Calculated properties

Task: estimate the DFT (r2SCAN) result for In3AlGa2As3Sb3 (space group P31m).
Answer: incompressibility 56 GPa

Task: estimate the MACE-MPA-0 (machine-learned potential) result for Ag12GeO16S2Sn (space group I-4m2).
Answer: incompressibility 58 GPa

Task: estimate the DFT (PBEsol) result for In4AlP2Sb3 (space group Imm2).
Answer: incompressibility 53 GPa

Q: What does MACE-MPA-0 (machine-learned potential) give for IrRhNi2Al4 intermetallic (space group R-3m)?
A: The incompressibility is 190 GPa.

Q: What does DFT (r2SCAN) give for AsTe2Tl (space group R-3m)?
A: The incompressibility is 37 GPa.

Q: What does PET-MAD-S 1.6 (machine-learned potential) give for calcium scandium aluminum selenide (Ca2ScAl2Se6) (space group C2)?
A: The incompressibility is 53 GPa.

Task: estimate the PET-OMAD-S (machine-learned potential) result for Ta4W5 (space group I4/mmm).
Answer: incompressibility 238 GPa

Task: estimate the SevenNet-l3i5 (machine-learned potential) result for chromium copper telluride (Cr4CuTe8) (space group F-43m).
Answer: incompressibility 37 GPa

Task: estimate the DFT (PBEsol) result for manganese tetraboride (MnB4) (space group Pnnm).
Answer: incompressibility 287 GPa
As measured, MnB4 (monoclinic, Peierls-distorted, P21/c) has a bulk modulus of 254 GPa (synchrotron powder X-ray diffraction in diamond anvil cell).

Task: estimate the MACE-MPA-0 (machine-learned potential) result for SrAuAg intermetallic (space group P-6m2).
Answer: incompressibility 38 GPa

Task: estimate the MACE-MPA-0 (machine-learned potential) result for CoNiAl intermetallic (space group I41md).
Answer: incompressibility 155 GPa

Q: What does EAM (force field) give for WNi6Cu5 intermetallic (space group Cmmm) (remark: doubtful: it relaxed to a cell whose proportions differ from the given one's by over 8%)?
A: The incompressibility is 155 GPa.

Task: estimate the DFT (PBEsol) result for zinc metasilicate (ZnSiO3) (space group Pnc2).
Answer: incompressibility 222 GPa
In experiments on ZnSiO3 (clinopyroxene P21/c), the bulk modulus is 68 GPa (high-pressure phase).

Q: What does DFT (PBEsol) give for cesium rubidium sodium arsenide (CsRb3Na2As2) (space group P3m1)?
A: The incompressibility is 14 GPa.

Q: What does DFT (PBEsol) give for LiSSb (space group P21/m)?
A: The incompressibility is 31 GPa.

Task: estimate the SevenNet-l3i5 (machine-learned potential) result for barium indium aluminum telluride (BaInAlTe4) (space group P4/nbm).
Answer: incompressibility 22 GPa